{"compound": "In5P2AsNSb", "space_group": "Cm", "method": "DFT-HSE06", "remark": "doubtful: it includes the strain energy of another functional's geometry", "formation energy from the elements [eV/atom]": -0.1}
{"compound": "Ti2WCu", "space_group": "P4/mmm, tetragonal", "method": "DFT-r2SCAN", "C13 [GPa]": 112.7, "C33 [GPa]": 217.5, "C44 [GPa]": 60.83, "Poisson's ratio (Voigt–Reuss–Hill average)": 0.343, "speed of sound (longitudinal, polycrystalline) [km/s]": 5.007, "vt (polycrystal) [km/s]": 2.449}
{"compound": "RbClF2", "space_group": "R-3m, rhombohedral", "method": "DFT-r2SCAN", "remark": "doubtful", "hole conductivity effective mass (directional harmonic mean) [m₀]": 3.909}
{"compound": "CaCoS2O8", "space_group": "C2/m", "method": "DFT-HSE06", "formation energy from the elements [eV/atom]": -1.9}
{"compound": "chalcopyrite AgAlTe2", "system": "+1.6% uniaxial strain along [110], other dimensions held", "method": "DFT-PBEsol", "remark": "without LO-TO splitting", "highest optical phonon frequency at Γ [cm-1]": 304}
{"compound": "Zr2NiS4", "space_group": "Cm, monoclinic", "method": "TPSSh", "calculated band gap [eV]": 0.6}
{"compound": "HgO", "space_group": "P3221", "measured": "HgO (Pnma): band gap 1.9 eV (powder)", "method": "HSE06+D3(BJ)", "calculated band gap [eV]": 2.2}
{"compound": "HfRhBi", "space_group": "F-43m, cubic", "system": "on the lattice of HfRhSb", "method": "DFT-PBEsol", "remark": "doubtful", "ε∞ (isotropic average)": 18.48, "orientationally averaged refractive index in the long-wavelength limit": 4.299}
{"compound": "Mg2SeTe", "space_group": "I-42d, tetragonal", "system": "-2.4% biaxial strain in the (001) plane", "method": "DFT-r2SCAN", "lattice parameter a [Å]": 6.061, "lattice constant c [Å]": 12.75, "mass density [g/cc]": 3.618, "average nearest-neighbor distance ⟨dNN⟩ [Å]": 2.627, "d_min(Se–first shell) [Å]": 2.579, "longest Se–neighbour distance in the first coordination sphere [Å]": 2.579}
{"compound": "MgCd2SeSTe", "space_group": "Cm", "system": "+3% biaxial strain in the (001) plane", "method": "r2SCAN+SOC", "calculated lowest direct band-gap energy E_dir [eV]": 1.391}
{"compound": "Cs2Sr2PBi", "space_group": "P4mm", "method": "HSE12", "calculated band gap [eV]": 1.7}
{"compound": "BeCdSe2", "space_group": "Pmc21", "method": "DFT-r2SCAN", "hole conductivity effective mass (directional harmonic mean) [m₀]": 0.434}